Simulation summary

* zinc-blende ZnS (space group F-43m), (110) surface, 5.8 Å film: r2SCAN E_vac − E_CBM 3.4 eV [expt.: electron affinity = 3.8 eV ((110) face, photoemission ionisation energy minus band gap)]
* chalcopyrite CuInS2 (space group I-42d), (110) surface, 9.9 Å film: r2SCAN E_vac − E_CBM 4.4 eV [expt.: CuInS2 (chalcopyrite, I-42d): electron affinity = 4.04 eV]
* ordered WS1.5Se0.5, point defect Se_S^0 (site 3 of 3) in a sheet, 36-atom cell: revPBE (remark: doubtful) E_vac − E_CBM 3.3 eV
* CaH2O2 (space group P-3m1), sheet, 1 layer: HSE06@PBE E_vac − E_CBM 1.0 eV
* orthorhombic tridymite (SiO2) (space group #20), (110) facet, 4.4 Å film: PBE E_vac − E_CBM 2.9 eV [expt.: SiO2 (amorphous): electron affinity = 0.9 eV (300 K, approximate)]
* beta-Si3N4, (0001) facet, 7.3 Å film: PBE E_vac − E_CBM 3.8 eV [expt.: Si3N4 (amorphous): electron affinity = 2.1 eV]
* orthorhombic Ba3P4 (space group #43), (010) facet, 4.6 Å film: HSE06@PBE E_vac − E_CBM 1.5 eV
* monoclinic SnHfO4 (space group #11), (001) facet, 13.6 Å film: TPSS E_vac − E_CBM 4.2 eV